Formula, Symmetry, Case, Theory, Remark, Result, expt.
Sc2S, P-3m1, -, SCAN, -, calculated band gap Eg 0.0 eV, -
Bi2HfBaO8, C2/m, -, MACE-MPA-0 (machine-learned potential), -, volume 17 A^3/atom, -
ZnYAs, P-6m2, -, r2SCAN, -, "average DOS within approximately ±0.2 eV of the Fermi level 0.143 states/eV per atom; ħω_p,c 2.347 eV; direction-averaged ρλ 59.38 10⁻¹⁶ Ω m²; (ρλ)_ab 66.92 10⁻¹⁶ Ω m²; product of resistivity and electron mean free path along the c direction 48.47 10⁻¹⁶ Ω m²; average Fermi velocity 5.134 10⁵ m/s", -
Bi2SO6, Ccce, -, r2SCAN+D3(BJ)-ATM, -, static dielectric constant κ 57, -
AlTlZnSe3Te, P1, -1.5% (001) biaxial strain, B3LYP, without LO-TO splitting, top zone-centre optical mode 344 1/cm, -
Co3Ag2Ir, P2/m, -, SevenNet-l3i5 (machine-learned potential), -, incompressibility 156 GPa, -
BeAg2PbS4, I-4, -, TASK, -, calculated band gap Eg 0.6 eV, -
ZnPt2TiLa, I-4m2, +2.25% (100) biaxial strain, PBEsol, -, lowest q = 0 optical phonon frequency ν_opt (minus sign if imaginary) 76.20 1/cm, -
PbBa4TeSe4, I4/m, -, PBEsol, -, reciprocal of the direction-averaged inverse hole effective mass 0.251 m0; Voigt–Reuss–Hill shear modulus 21.30 GPa; Young's modulus E in the Hill approximation 54.28 GPa; c11 83.14 GPa; c12 22.18 GPa, -
Ti3Se4Te2, P3m1, -, HSE06+D3(BJ), -, calculated band gap Eg 0.0 eV, -
BiTaNa2O6, Fm-3m, -, r2SCAN, -, formation energy from the elements -2.0 eV per atom, -
RuMnCo2Sc2Ge4, C222, -, MACE-MPA-0 (machine-learned potential), not the ground state, volume 16 A^3/atom, -
In2GaAs2Sb, P-3m1, -, r2SCAN+SOC, -, volume 23 A^3/atom, -
PbHf2C MAX phase, -, +1.5% (0001) biaxial strain, PBEsol, -, volume 18 A^3/atom, -
HgCdS2, R3m, -, HSE06, -, volume 26 A^3/atom, -
wurtzite InP, P63mc, "-2.4% uniaxial strain along [11-20], other dimensions held", GFN1-xTB (tight binding), without LO-TO splitting, top zone-centre optical mode 350 1/cm, "unstrained InP (zinc blende (B3), F-43m): highest zone-centre phonon = 306.9 cm⁻¹ (confocal micro-Raman)"